First-principles data

* Ir3AgCu2 (P3m1): MACE-MPA-0 (machine-learned potential) (remark: without LO-TO splitting) highest optical phonon frequency at Γ 225 1/cm
* CaMgGa4 (P6/mmm): PET-OMAD-S (machine-learned potential) (remark: without LO-TO splitting) highest optical phonon frequency at Γ 233 1/cm
* NbCo4Ge3 (I4/mmm): DFT-PBEsol (remark: without LO-TO splitting) highest optical phonon frequency at Γ 268 1/cm
* kotulskite (PdTe) (P63/mmc), +2.25% shear strain between [1-100] and [0001]: DFT-r2SCAN (remark: without LO-TO splitting) highest optical phonon frequency at Γ 166 1/cm
* ordered YTe0.5S0.5 (P63/mmc): DFT-PBEsol (remark: without LO-TO splitting) highest optical phonon frequency at Γ 322 1/cm
* YPtSn (F-43m): DFT-PBEsol (remark: without LO-TO splitting) highest optical phonon frequency at Γ 175 1/cm
* Nb7Mo (P4/mmm): GFN1-xTB (tight binding) (remark: without LO-TO splitting) highest optical phonon frequency at Γ 176 1/cm
* LiOsBi2O6 (R3): SevenNet-0 (machine-learned potential) (remark: without LO-TO splitting) highest optical phonon frequency at Γ 597 1/cm
* BaZn2Bi2 (P-3m1): vdW-DF-C09 (remark: without LO-TO splitting) highest optical phonon frequency at Γ 140 1/cm
* TaRuPt4 (F-43m): DFT-PBEsol (remark: without LO-TO splitting) highest optical phonon frequency at Γ 319 1/cm
* ordered Sc0.6In0.4N (Immm): PET-MAD-S 1.6 (machine-learned potential) (remark: without LO-TO splitting) highest optical phonon frequency at Γ 640 1/cm
* C4H8N2S4 (C2/m): rVV10 (remark: without LO-TO splitting) highest optical phonon frequency at Γ 3100 1/cm
* CsAlTe2 (Ama2): DFT-PBEsol (remark: without LO-TO splitting) highest optical phonon frequency at Γ 363 1/cm
* Ti3Nb3Ge4 (Amm2): SevenNet-l3i5 (machine-learned potential) (remark: without LO-TO splitting) highest optical phonon frequency at Γ 297 1/cm
* Fe3Al2 (Fdd2): MEAM (force field) (remark: without LO-TO splitting) highest optical phonon frequency at Γ 332 1/cm
* Sr2MgGa3 (Cm): MACE-MPA-0 (machine-learned potential) (remark: without LO-TO splitting) highest optical phonon frequency at Γ 226 1/cm
* Li2KICl2 (I-42m): DFT-PBEsol (remark: without LO-TO splitting) highest optical phonon frequency at Γ 382 1/cm
* ordered Cd0.2Hg0.8Te (I-4): vdW-DF2 (remark: without LO-TO splitting) highest optical phonon frequency at Γ 122 1/cm [measured: Cd0.2Hg0.8Te (alloy, F-43m): highest zone-centre phonon 151.5 cm⁻¹ (film, 300 K, far-infrared reflectivity)]
* Y2Co4In3 (P-3m1): PET-OMat-S (machine-learned potential) (remark: without LO-TO splitting) highest optical phonon frequency at Γ 203 1/cm
* Ti6AgSe8 (R-3): SevenNet-l3i5 (machine-learned potential) (remark: without LO-TO splitting) highest optical phonon frequency at Γ 267 1/cm
* CH3N3O2S (P-1), P = 1 GPa: r²SCAN+D3(BJ) (remark: without LO-TO splitting) highest optical phonon frequency at Γ 3191 1/cm
* Y3O4At (P4/mmm): PET-MAD-S 1.6 (machine-learned potential) (remark: without LO-TO splitting) highest optical phonon frequency at Γ 563 1/cm
* LaGa2 (P6/mmm), -2% strain applied along the [1-100] axis: PET-OMat-S (machine-learned potential) (remark: without LO-TO splitting) highest optical phonon frequency at Γ 244 1/cm
* WMnFeGa (F-43m): DFT-PBEsol (remark: without LO-TO splitting) highest optical phonon frequency at Γ 310 1/cm